Computed values

Compound & Space group & System & measured & Functional & Result \\
\hline
sphalerite (zinc monosulfide) & - & [111] axis strained uniaxially by -1% & unstrained ZnS (sphalerite, F-43m): refractive index = 2.35 (at 589 nm); unstrained ZnS (wurtzite, P63mc): size of the birefringence = 0.004 (single crystal, at 1400 nm); unstrained ZnS (zincblende, F-43m): electronic permittivity = 5.105 (polycrystal, CVD multispectral grade, high-frequency limit) & DFT (PBEsol) & lowest optical phonon at the zone centre (negative if imaginary) 282.2 cm⁻¹; mean electronic relative permittivity 6.064; long-wavelength refractive index (mean over directions) 2.462; birefringence (extraordinary less ordinary index) -0.014 \\
3R-silver indium oxide & - & - & - & DFT (PBEsol) & lowest optical phonon at the zone centre (negative if imaginary) 83.71 cm⁻¹ \\
KNaH2O2 & Pm & - & - & SevenNet-l3i5+D3(BJ) (machine-learned potential) & lowest optical phonon at the zone centre (negative if imaginary) -193.4 cm⁻¹ \\
γ-molybdenum monocarbide & P$\bar{6}$m2 & - & - & DFT (PBEsol) & lowest optical phonon at the zone centre (negative if imaginary) 550.9 cm⁻¹ \\
Pt$_{2}$RhTe$_{6}$ & C2/m & - & - & PET-OMAD-S (machine-learned potential) & lowest optical phonon at the zone centre (negative if imaginary) 49.95 cm⁻¹ \\
rhombohedral Cd₄SSeTe₂ & No. 160 & - & - & PET-OMat-S+D3(BJ) (machine-learned potential) & lowest optical phonon at the zone centre (negative if imaginary) 21.24 cm⁻¹ \\
dicobalt phosphide & Fm$\bar{3}$m & using the Ir$_{2}$P cell parameters & - & optB86b-vdW & lowest optical phonon at the zone centre (negative if imaginary) 173.2 cm⁻¹ \\
CdHg$_{2}$S$_{5}$Zn$_{2}$ & Imm2 & - & - & Stillinger-Weber (force field) & lowest optical phonon at the zone centre (negative if imaginary) 53.86 cm⁻¹ \\
RhAl3 & Pm-3m & +2% uniaxial strain along [111] & - & DFT (PBEsol) & lowest optical phonon at the zone centre (negative if imaginary) 110.5 cm⁻¹ \\
B$_{2}$InN$_{3}$ & Cmc2$_{1}$ & - & - & DFT (PBEsol) & lowest optical phonon at the zone centre (negative if imaginary) 85.85 cm⁻¹ \\
GaAlNP & R3m & - & - & r2SCAN meta-GGA & lowest optical phonon at the zone centre (negative if imaginary) 132.7 cm⁻¹ \\
CoNiSn$_{4}$ & P4/mmm & - & - & MACE-MPA-0 (machine-learned potential) & lowest optical phonon at the zone centre (negative if imaginary) 65.05 cm⁻¹ \\
InScO3 & P3m1 & on the lattice of LaScO3 & - & SevenNet-0 (machine-learned potential) & lowest optical phonon at the zone centre (negative if imaginary) 104.7 cm⁻¹ \\
titanium monosilicide & Cmmm & -1% biaxial strain parallel to (001) & - & DFT (PBE) & lowest optical phonon at the zone centre (negative if imaginary) 134.0 cm⁻¹ \\
Bi$_{2}$GeTe$_{4}$ & - & isolated sheet & - & DFT-LDA & lowest optical phonon at the zone centre (negative if imaginary) 32.11 cm⁻¹ \\
As$_{2}$Ga$_{2}$InSb & I$\bar{4}$m2 & sheared by +3.6% between the [110] and [001] axes & - & r2SCAN meta-GGA & lowest optical phonon at the zone centre (negative if imaginary) 57.84 cm⁻¹ \\
Ga5AlPAs5 & P3m1 & - & - & SevenNet-0 (machine-learned potential) & lowest optical phonon at the zone centre (negative if imaginary) 36.19 cm⁻¹ \\
NaCl-type sodium bromide & - & [001] axis strained uniaxially by +2% & unstrained NaBr (Fm-3m): electronic permittivity = 2.59, refractive index = 1.6412 (at 589.3 nm) & PBEsol+D3(BJ) & lowest optical phonon at the zone centre (negative if imaginary) 133.3 cm⁻¹; mean electronic relative permittivity 2.992; long-wavelength refractive index (mean over directions) 1.730; birefringence (extraordinary less ordinary index) 0.003 \\
AlCo$_{2}$Ni & C2/m & - & - & PET-OMat-S (machine-learned potential) & lowest optical phonon at the zone centre (negative if imaginary) 95.88 cm⁻¹ \\
aluminum trihydride & R$\bar{3}$c & - & - & PW91 & lowest optical phonon at the zone centre (negative if imaginary) 311.7 cm⁻¹ \\
AlAsB$_{2}$P$_{2}$ & P3m1 & uniaxial [0001] strain of +2.4%, laterally clamped & - & DFT (PBE) & lowest optical phonon at the zone centre (negative if imaginary) 106.2 cm⁻¹ \\
Al2TeSe & R3m & - & - & PET-MAD-S 1.6+D3(BJ) (machine-learned potential) & lowest optical phonon at the zone centre (negative if imaginary) 57.95 cm⁻¹ \\
Al$_{2}$MgO$_{6}$Ti & R$\bar{3}$ & - & - & revPBE & lowest optical phonon at the zone centre (negative if imaginary) 135.4 cm⁻¹ \\
hexagonal indium mononitride & - & -1.5% biaxial strain parallel to (10$\bar{1}$0) & - & GFN1-xTB (tight binding) & lowest optical phonon at the zone centre (negative if imaginary) 66.49 cm⁻¹ \\